compound & space group & system & method & remark & mean atomic volume [Å³ per atom] & lab value \\
\hline
CuSi & No. 216 & - & SevenNet-0 (machine-learned potential) & - & 18.9 & - \\
CuLa3SiSe7 & No. 173 & - & PET-MAD-S 1.6+D3(BJ) (machine-learned potential) & - & 25.1 & - \\
Fe2NiAl3 & P4/mmm & - & r²SCAN & - & 11.6 & - \\
RhIrMoCo & No. 47 & - & HSE & - & 13.1 & - \\
Al7PAs2Sb4 & R3m & - & r²SCAN & - & 26.2 & - \\
SnSr3Te4 & No. 25 & uniaxial [001] strain of +1% & PET-OMat-S (machine-learned potential) & - & 37.3 & - \\
orthorhombic CsPbBr3 & Pnma & -1.6% uniaxial strain along [010] & r²SCAN & - & 38.3 & unstrained CsPbBr3 (Pnma): volume = 39.83 Å³/atom (diffraction) \\
ZrNb4C3 & No. 194 & - & GGA-PBEsol & - & 13.5 & - \\
ZnCdMgSe3 & No. 186 & - & r²SCAN & - & 25.9 & - \\
WP & No. 194 & - & mBEEF & - & 14.0 & WP (Pnma): volume = 14.39 Å³/atom (diffraction) \\
Ni2LaSb2 & No. 139 & - & GGA-PBEsol & - & 20.0 & - \\
Ni5Pd2Fe2 & No. 12 & +1.5% isotropic strain within the (010) plane & EAM (force field) & - & 12.2 & - \\
In3Pu & No. 123 & +0.8% isotropic strain within the (001) plane & PET-OMat-S (machine-learned potential) & not the ground state & 25.6 & - \\
SnNi6Cr & No. 123 & uniaxial [001] strain of +1% & PET-OMat-S (machine-learned potential) & - & 12.0 & - \\
Sc2SbPO6 & No. 160 & - & GGA-PBEsol & - & 14.4 & - \\
C4H5IN2O & No. 2 & P = 4 GPa & PET-MAD-S 1.6+D3(BJ) (machine-learned potential) & - & 9.6 & C4H5IN2O (P-1) at ambient pressure: volume = 12.42 Å³/atom (296 K, diffraction) \\
alpha-SnSe & Pnma & - & r2SCAN+rVV10 & - & 27.4 & SnSe (Fm-3m): volume = 27.27 Å³/atom (diffraction) \\
Mg3Al2O6 & R3m & - & GGA-PBEsol & - & 10.5 & - \\
hexagonal Co2Ge & No. 194 & - & PET-OMat-S (machine-learned potential) & - & 11.6 & - \\
Zr3HfSiC2 & No. 63 & - & GGA-PBEsol & - & 15.6 & - \\
rhombohedral perovskite CuLaO3 & - & -0.5% isotropic strain within the (0001) plane & GGA-PBEsol & - & 11.2 & unstrained CuLaO3 (R-3c): volume = 11.54 Å³/atom (diffraction) \\
RbCaH3 & Pm-3m & +2.4% biaxial strain in the (001) plane & PBEsol+D3(BJ) & - & 17.8 & unstrained RbCaH3 (Pm-3m): volume = 18.80 Å³/atom (diffraction) \\
Rh2Ir2ZrY3 & No. 99 & - & PET-OMAD-S (machine-learned potential) & - & 18.9 & - \\
CdNa4As2 & No. 166 & - & HSE & - & 28.7 & - \\